| Crystal | Space group | Theory | Volume [Å3/atom] | observed |
|---|---|---|---|---|
| YBe₄Al₄P₈ | P3̄m1 | DFT-r2SCAN | 18.0 | - |
| cerium brannerite (CeTi₂O₆) | - | r²SCAN+rVV10 | 12.3 | CeTi2O6 (C2/c): volume 12.28 Å³/atom (diffraction) |
| TlGaF4 | C2/c | DFT-HSE06 | 15.2 | - |
| Cs₂Si₂Te₅ | C2/c | r²SCAN+rVV10 | 41.1 | - |
| CaTe | F4̄3m | r²SCAN+rVV10 | 43.7 | CaTe (Fm-3m): volume 31.93 Å³/atom (diffraction) |
| NaMnBi | P4/nmm | r²SCAN+rVV10 | 25.7 | - |
| ScNiAs | F4̄3m | r²SCAN+rVV10 | 16.1 | - |
| RbSrI3 | Pnma | DFT-r2SCAN | 47.7 | - |